Computed values

Within DFT-HSE06, Ga2AlN3 [I-4m2] (+1.6% uniaxial strain along [110], other dimensions held) is found to have a computed minimum direct energy gap of 3.605 eV. As measured, Ga2AlN3 (alloy, P63mc) has a band gap of 4.09 eV (film, photoluminescence peak).
Within HSE06+D3(BJ), 2H-WS2 [P63/mmc] (-3% uniaxial strain along [1-100]) is found to have a computed minimum direct energy gap of 2.418 eV. In the lab, WS2 (P63/mmc) shows a smallest direct gap of 1.97 eV (roughly, as the A exciton's energy, at an unstated temperature, by spectroscopic ellipsometry, on exfoliated multilayer flakes).
Within M06, Mg3BN3 [No. 123] (uniaxial [110] strain of -1.2%) is found to have a computed minimum direct energy gap of 2.623 eV.
Within DFT-PBEsol, CsPbBiBr6 [No. 149] (in the CsPbBiCl6 lattice) is found to have a computed minimum direct energy gap of 2.861 eV.
Within DFT-HSE06, MgGa2Se4 [No. 111] is found to have a computed minimum direct energy gap of 2.259 eV. Measurements on MgGa2Se4 (defect chalcopyrite-like, tetragonal, I-4) find a band gap of 2.96 eV (powder, 300 K, UV-Vis-NIR diffuse reflectance).
Within PBE0, SrCaYAgSe4 [No. 10] ((001) biaxial strain, ε = +0.8%) is found to have a computed minimum direct energy gap of 2.965 eV.
Cu3AsS4 [Pmn21] (+0.5% biaxial strain in the (100) plane) was studied in DFT-HSE06 (remark: doubtful: the result may owe much to the strain of another method's geometry), where its computed minimum direct energy gap equals 0.961 eV. When unstrained Cu3AsS4 (Pmn21) is measured, the smallest direct gap is 1.44 eV (optical and photocurrent spectra).
Te [No. 152] (+3% shear, axes [0001] and [1-100]) was studied in DFT-HSE06, where its computed minimum direct energy gap equals 1.004 eV, its energy difference ΔE with respect to the unstrained lattice equals 2.454 meV/atom and its shear stress equals 0.770 GPa. As measured, unstrained Te (hexagonal, P3121) has a band gap of 0.34 eV.